[r²SCAN] SrLaPt₂P₂ [No. 164], -2% biaxial strain in the (0001) plane: strain normal to the (0001) plane = 1.626 %
[GGA-PBEsol] ScAl₆GaN₈ [No. 156], +3.6% uniaxial strain along [0001]: median energy of the optical transitions = 7.554 eV, energy relative to the unstrained cell = 12.87 meV/atom, uniaxial stress, positive in tension = 10.78 GPa
[DD-RSH-CAM] Cs₂HfO₃ [No. 64]: computed band gap = 6.72 eV
[B3LYP] silicon dioxide [No. 1], -1% uniaxial strain along [100]: computed smallest direct gap = 7.829 eV [experiment: unstrained SiO2 (P42/mnm): optical gap 8.75 eV (single crystal, 290 K, optical absorption threshold)]
[HSE12s] Ti2FePd9 [P4/mmm], +1.5% shear strain between [001] and [100]: density of states within about 0.4 eV of the Fermi level = 0.193 states/eV per atom, spin polarisation near the Fermi level = 9.21 %, largest spin moment on one atom = 4.113 μB
[MACE-MPA-0 (machine-learned potential)] Li₈TiSnO₈ [No. 38] (remark: without LO-TO splitting): highest zone-center phonon frequency = 702 cm⁻¹
[WC] ScMnPt2 [P4/mmm], -3.6% biaxial strain in the (001) plane: net magnetic moment = 0.93 μB per atom
[HSE06+D3] C₆H₃I₃ [No. 19], at 4.5 GPa: longest distance from C to its first shell of neighbours = 1.386 Å, change in volume = -24.58 %
[vdW-DF-C09] Ge3TeSSe4 [P3m1]: density of states within about 0.2 eV of the Fermi level = 0.336 states/eV per atom
[optB86b-vdW] Fe4Ir2GaSn [P-4m2], on the lattice of Fe4Ir2GaGe: density of states within about 0.2 eV of the Fermi level = 0.509 states/eV per atom, spin polarisation near the Fermi level = -29.33 %, largest spin moment on one atom = 2.805 μB
[GGA-PBEsol] RbNaTa₂O₆ [No. 38]: density = 7.415 g/cm³, lattice constant a = 7.970 Å, lattice constant b = 5.641 Å, lattice constant c = 5.641 Å, mean distance from the Rb site to its 12 nearest neighbours = 2.853 Å
[LAK] RuCo [No. 51]: density of states within about 0.2 eV of the Fermi level = 1.118 states/eV per atom, mean Fermi velocity = 2.998 10⁵ m/s, spin polarisation near the Fermi level = -1.27 %, largest spin moment on one atom = 1.814 μB
[PBE0] As₄GeS₈ [No. 216], at 4.5 GPa: computed smallest direct gap = 2.857 eV, median energy of the optical transitions = 5.265 eV
[r²SCAN] Cs₂SnBrCl₃I₂ [No. 39]: formation energy = -1.54 eV per atom
[HSE06] K4Au2PBi [Amm2], +2% uniaxial strain along [100]: longest distance from K to its first shell of neighbours = 4.195 Å, mean transverse strain = -0.528 %
[MS-B86bl] Cu₃SbTe₄ [No. 121] (remark: doubtful: it includes the strain energy of another functional's geometry): formation energy = -0.05 eV per atom